First-principles data

- ScPb2TaO6 (space group P4/mmm, No. 123): WC volume 13.3 Å³/atom
- Al2B2N3As (space group P3m1, No. 156): PBE+D3(BJ) volume 10.2 Å³/atom
- Cd8Se3Te5 (space group Pm, No. 6), ordered Pm structure with 46% unlike-atom pairs: MACE-MPA-0 (machine-learned potential) volume 34.2 Å³/atom
- Pb2SbVO6 (space group P4/mmm, No. 123): PET-OMat-S (machine-learned potential) volume 13.3 Å³/atom
- CuAlF4 (space group Cmmm): GGA-PBE volume 12.7 Å³/atom
- TlGaTe2 (space group R-3m, No. 166): SCAN volume 28.8 Å³/atom; vs expt.: TlGaTe2 (I4/mcm): volume = 30.48 Å³/atom (diffraction)
- 1T-HfSe2 (space group P-3m1, No. 164), (0001) biaxial strain, ε = -4.5%: rev-vdW-DF2 volume 23.5 Å³/atom
- InGaPSb (space group Pm, No. 6), (001) biaxial strain, ε = -0.75%: SevenNet-0 (machine-learned potential) volume 27.9 Å³/atom
- Fe2CoPtNi4 (space group Pmm2): GGA-PBEsol volume 11.3 Å³/atom
- Ga4Al3As7 (space group R3m, No. 160): GFN1-xTB (tight binding) volume 23.0 Å³/atom
- 24R-SiC (space group R3m, No. 160): SevenNet-0+D3(BJ) (machine-learned potential) volume 10.3 Å³/atom; vs expt.: volume = 10.37 Å³/atom (24-layer polytype, diffraction)
- In2AlP3 (space group P3m1, No. 156): LDA volume 23.0 Å³/atom
- Sc2Au2Sn (space group P4/mbm, No. 127): GGA-PBE volume 20.8 Å³/atom
- rock-salt ZnO: LDA volume 9.3 Å³/atom; vs expt.: ZnO (P63mc): volume = 11.90 Å³/atom (293 K, diffraction)
- SrSi2-type BaSi2: MACE-MPA-0 (machine-learned potential) volume 25.3 Å³/atom; vs expt.: BaSi2 (P-3m1): volume = 25.20 Å³/atom (diffraction)
- Ga2NTe (space group R-3m, No. 166): GGA-PBE volume 17.7 Å³/atom
- Cr3Pt (space group P63/mmc, No. 194): GGA-PBEsol volume 12.3 Å³/atom; vs expt.: Cr3Pt (Pm-3n): volume = 13.03 Å³/atom (diffraction)
- Mo2Se3Te (space group Pmm2), -0.75% biaxial strain in the (010) plane: MACE-MPA-0+D3(BJ) (machine-learned potential) volume 21.2 Å³/atom
- MnAu2 (space group I4/mmm, No. 139): CHGNet 0.3.0 (machine-learned potential) volume 17.1 Å³/atom
- BaCaNb2O6 (space group P4/mmm, No. 123), at 10 gigapascals: r²SCAN volume 12.6 Å³/atom
- NiAs-type PtSn (space group P63/mmc): optB88-vdW volume 21.6 Å³/atom; vs expt.: volume = 19.91 Å³/atom (diffraction)
- B5N3As2 (space group R3m): GFN1-xTB (tight binding) volume 8.8 Å³/atom
- InAl3P4 (space group R3m, No. 160), (10-10) biaxial strain, ε = -0.75%: GGA-PBE volume 21.9 Å³/atom
- Ho2HfV2Ga6 (space group Pmmn, No. 59): GGA-PBE volume 18.4 Å³/atom